| crystal | symmetry | system | functional | remark | result | expt. |
|---|---|---|---|---|---|---|
| TiHfSiGe | Pmmm | - | r2SCAN+rVV10 | - | theoretical band gap 0.00 eV | - |
| NaBaTiBiO6 | F-43m | on the lattice of NaBaZrBiO6 | HSE03 | - | theoretical band gap 1.28 eV | - |
| rhombohedral Y2Sc4InN7 | R3m | - | LDA | - | theoretical band gap 0.27 eV | - |
| rhombohedral Mg2BiBr | R3m | - | PBE+D3(BJ) | - | formation energy -0.47 eV/atom | - |
| Zn2SeTe | R3m | - | GGA-PBEsol | - | volume 25.0 Å³/atom | - |
| NiAs-type NiBi | P63/mmc | +2% uniaxial strain along [0001] | LDA | - | volume 18.5 Å³/atom | - |
| trigonal In4Se3S | P3m1 | +1.2% (0001) biaxial strain | PBE0@PBE | - | theoretical band gap 1.32 eV | - |
| cubic double perovskite Cs2NaBiI6 | - | -0.75% (111) biaxial strain | GGA-PBE | - | volume 48.7 Å³/atom | - |
| orthorhombic GaAlNP | Pmc2_1 | -1.5% (001) biaxial strain | HSE06@PBE | - | theoretical band gap 0.99 eV | - |
| tetragonal WMoO6 | P4mm | (001) in-plane biaxial strain of +2%, no out-of-plane cell relaxation | r²SCAN | - | longest distance from Mo to its first shell of neighbours 1.926 Å | - |
| ZrTiO4 | Cmmm | +1.6% biaxial strain in the (100) plane | rigid-ion Morse (force field) | - | energy relative to the unstrained cell 8.477 meV/atom; mean in-plane stress, positive in tension 7.116 GPa | - |
| orthorhombic In2Al2AsSb3 | Imm2 | 2 GPa | GGA-PBEsol | - | density of states within about 0.2 eV of the Fermi level 0.476 states/eV per atom | - |
| tetragonal NaBiS2 | P4/mmm | - | r²SCAN | - | formation energy -0.79 eV/atom | - |
| Bi2Te3 | R-3m | - | PET-OMat-S+D3(BJ) (machine-learned potential) | - | volume 33.8 Å³/atom | volume 33.95 Å³/atom (diffraction) |
| GeSi6C7 | R3m | - | r2SCAN+rVV10 | - | formation energy -0.26 eV/atom | - |
| Li2SbTaO6 | R3 | - | r²SCAN | doubtful: it includes the strain energy of another functional's geometry | formation energy -2.36 eV/atom | - |